First-principles data

CuZnO2 [#156] (at a pressure of 12 GPa) was studied in PBE+D4, where its near-Fermi-level density of states (DOS, window half-width ≈ 0.2 eV) equals 0.602 states/eV per atom and its average vF equals 2.346 10⁵ m/s.
WMoTe4 [#187] (+1.6% axial strain along [1-100] at fixed cross-section) was studied in rVV10, where its ⟨dNN⟩ equals 2.769 Å, its shortest W nearest-neighbour distance equals 2.771 Å and its longest W–neighbour distance in the first coordination sphere equals 2.781 Å.
Within MACE-MPA-0 (machine-learned potential), Mg2CdZnO4 [#166] is found to have a formation energy of -2.03 eV per atom.
Within PBE+D3(BJ), SnMgO2 [#129] is found to have a cell volume per atom of 14.5 Å3/atom.
PdSeS [#29] (under biaxial strain of +2% in the (001) plane) was studied in rev-vdW-DF2, where its a-axis lattice constant equals 5.894 Å, its b-axis lattice constant equals 5.798 Å, its lattice parameter c equals 6.995 Å, its crystallographic density Dx equals 6.042 g cm⁻³, its ⟨dNN⟩ equals 2.312 Å and its shortest Se nearest-neighbour distance equals 2.273 Å.
Within DFT (PBEsol), Fe2O3 [#167] (under biaxial strain of -3% in the (0001) plane) is found to have an a-axis lattice constant of 4.571 Å, a lattice parameter c of 13.70 Å, a crystallographic density Dx of 6.419 g cm⁻³, a ⟨dNN⟩ of 1.852 Å, a shortest Fe nearest-neighbour distance of 1.852 Å and a longest Fe–neighbour distance in the first coordination sphere of 1.938 Å. As measured, unstrained Fe2O3 (hematite, R-3c) has a density of 5.2 g/cm³ (298 K).
Within DFT (PBE), LaAlSi [#109] (under biaxial strain of +1% in the (001) plane) is found to have a frequency of the lowest Γ-point optical mode (negative values denote imaginary frequencies) of 105.8 cm-1.
La2MnAlO6 [#123] (at a pressure of 8 GPa) was studied in PET-OMat-S (machine-learned potential), where its cell volume per atom equals 11.1 Å3/atom.
Ba2ZrSnO6 [#123] (under biaxial strain of +2.4% in the (001) plane, other dimensions fixed) was studied in DFT (PBEsol), where its theoretical E_gap equals 1.95 eV. In experiments on unstrained BaZr0.5Sn0.5O3 (alloy, Pm-3m), the band gap is 4.2 eV (UV-vis diffuse reflectance at room temperature).
Pd3Al [#221] was studied in DFT (PBEsol) (remark: without LO-TO splitting), where its highest Γ-point phonon frequency equals 240 cm-1.
2H-SiC [#186] (B4-type starting model) was studied in rSCAN (remark: doubtful: it includes the strain energy of another functional's geometry), where its energy relative to the C2 phase equals -814.8 meV per atom.
SnSi3 [#156] (uniaxially strained by -1.6% along [11-20]) was studied in MS2 (remark: doubtful: it includes the strain energy of another functional's geometry), where its strain energy Es equals 4.650 meV per atom.